r²SCAN run on WGeO₄ in Pnna, #52, under biaxial strain of +1% in the (010) plane, other dimensions fixed finished: computed smallest direct gap = 1.589 eV
rSCAN run on wurtzite GeC in P6₃mc, #186, starting from the wurtzite structure finished: computed smallest direct gap = 3.327 eV
HSE06@PBE run on CdInS₂Cl in P2/m, #10 finished: computed smallest direct gap = 1.486 eV
GGA-PBEsol run on ordered MgGa₀.₅Al₁.₅O₄ in Cm, #8, +2.4% [010] uniaxial strain, lateral dimensions fixed finished: computed smallest direct gap = 3.185 eV
HSE06@PBE run on SiCO₄ in Cmmm, #65, pressurized to 3 GPa finished: computed smallest direct gap = 4.317 eV
r2SCAN+rVV10 run on La2ScAlO6 in P4/mmm, at 2 GPa finished: computed smallest direct gap = 3.442 eV
GW (G0W0 from PBE) run on AlSb, ε_biax = +3% in the (111) plane finished: computed smallest direct gap = 1.558 eV [measured: AlSb (F-43m): smallest direct gap 2.22 eV (single crystal, 300 K, p-type, electroreflectance)]
HSE06@PBE run on beta-Ga₂O₃ finished: computed smallest direct gap = 4.038 eV [measured: smallest direct gap 4.9 eV (β, ARPES)]
GGA-PBE run on LaLuSc₂O₆ in P-3m1, #164 finished: computed smallest direct gap = 3.111 eV
GGA-PBEsol run on ZnS in R3m, #160 finished: computed smallest direct gap = 2.119 eV [measured: ZnS (cubic, F-43m): band gap 3.8 eV (single crystal)]
GW (G0W0 from PBE) run on ordered Ga₀.₄Al₀.₆P₀.₄As₀.₆ in Imm2, #44 finished: computed smallest direct gap = 2.110 eV
GGA-PBEsol run on Cs₂Ni₃P₂I₂ in Fmm2, #42, ε_biax = -0.5% in the (100) plane finished: computed smallest direct gap = 1.349 eV
HSE06@PBE run on LaYAl₂O₆ in I-42m, #121, ε_biax = +0.8% in the (001) plane finished: computed smallest direct gap = 5.529 eV
HSE run on ordered Hf₀.₅Zr₀.₅O₂ in I-4m2, #119, at the lattice parameters of HfTiO₄ finished: computed smallest direct gap = 6.162 eV
r²SCAN run on Hf₃S₄Se₂ in P-3m1, #164, ε_biax = +2% in the (0001) plane finished: computed smallest direct gap = 1.350 eV
PW91 run on CuTaS₃ in Pnma, #62, ε_biax = -1.2% in the (001) plane finished: computed smallest direct gap = 0.296 eV [measured: unstrained CuTaS3 (Pnma): band gap 1.24 eV (photoluminescence)]